DFT results

La2CdTl in Fm-3m / r2SCAN meta-GGA / ΔEf -0.47 eV/atom
ordered W0.5Mo0.5Te1.5Se0.5 in Pm / HSE06 hybrid DFT / ΔEf -0.34 eV/atom
CsNbSeBr4 in C2 / r2SCAN meta-GGA / ΔEf -1.32 eV/atom
CsCuCl2 in I-4m2 / r²SCAN+rVV10 / ΔEf -1.47 eV/atom
Li2HfN2 in P-3m1 / DFT (PBEsol) / ΔEf -1.27 eV/atom
PbHfF6 in Cmme / r2SCAN meta-GGA / ΔEf -3.54 eV/atom
MnFe2 in I4/mmm / r2SCAN meta-GGA / ΔEf 0.10 eV/atom
1T-Ta2CS2 in P-3m1 / r²SCAN+rVV10 / ΔEf -1.08 eV/atom
LiCuO in I4/mmm / HSE06 hybrid DFT / ΔEf -1.26 eV/atom; vs lab value: formation enthalpy -391.1 kJ/mol (powder, 298 K, HCl solution calorimetry at room temperature)
Cs2ZrS2Cl2 in I4/mmm / r2SCAN meta-GGA / ΔEf -2.01 eV/atom
TaAl in P4/mmm / r2SCAN meta-GGA / ΔEf -0.28 eV/atom; vs lab value: TaAl (phase not stated): formation enthalpy -19.2 kcal/mol, or -0.416 eV/atom (298 K)
shandite-type Rh3Sn2S2 / r²SCAN+rVV10 / ΔEf -0.57 eV/atom
bismuth selenobromide (BiSeBr) in P3m1 / r²SCAN+rVV10 / ΔEf -0.63 eV/atom
MgTiN2 in R-3m / r2SCAN meta-GGA / ΔEf -1.56 eV/atom
MgPtI6 in P-31m / optB86b-vdW / ΔEf -0.45 eV/atom
K2SrCdSb2 in Pmc21 / r²SCAN+rVV10 / ΔEf -0.78 eV/atom